Calculated properties

Tl2SnGeTe4 (space group No. 121) / r²SCAN / theoretical energy band gap 0.00 eV
NaScGaZr2N5 (space group R3m) / HSE / theoretical energy band gap 2.00 eV
Li7Zr2O9 (space group No. 8) / r2SCAN+rVV10 / theoretical energy band gap 2.87 eV
Pd6Si (space group No. 63) / r²SCAN / theoretical energy band gap 0.00 eV
Tm3ScS6 (space group No. 206), start: r²SCAN / GW (G0W0@r2SCAN) (remark: 4f levels left out) / theoretical energy band gap 3.69 eV
Zr4TaB2 (space group No. 12) / r²SCAN / theoretical energy band gap 0.00 eV
Mn2Ir4Al3 (space group I4/mmm) / r²SCAN / theoretical energy band gap 0.00 eV
MgBe3O4 (space group No. 36) / HSE / theoretical energy band gap 6.40 eV
Sc2CrN3 (space group P-3m1) / r²SCAN / theoretical energy band gap 1.23 eV
Ti3RuO8 (space group Cm) / r2SCAN+U / theoretical energy band gap 0.08 eV
TiO2 (space group Pn-3m) / HSE / theoretical energy band gap 4.36 eV [observed: TiO2 (phase not stated): band gap = 3.01 eV]
ordered In0.25Al0.75N (space group No. 8) / G0W0 with spin-orbit coupling / theoretical energy band gap 3.95 eV
NiAs-type MgTe / an optimally tuned hybrid with spin-orbit coupling / theoretical energy band gap 1.58 eV [observed: MgTe (F-43m): band gap = 3.6 eV]
AlPO4 (space group No. 141) / HSE / theoretical energy band gap 7.45 eV [observed: AlPO4 (phase not stated): optical gap = 8.1 eV]
AcCuO2 (space group No. 166) / HSE / theoretical energy band gap 3.87 eV
Ti9SnSi2C6 (space group No. 160) / r²SCAN / theoretical energy band gap 0.00 eV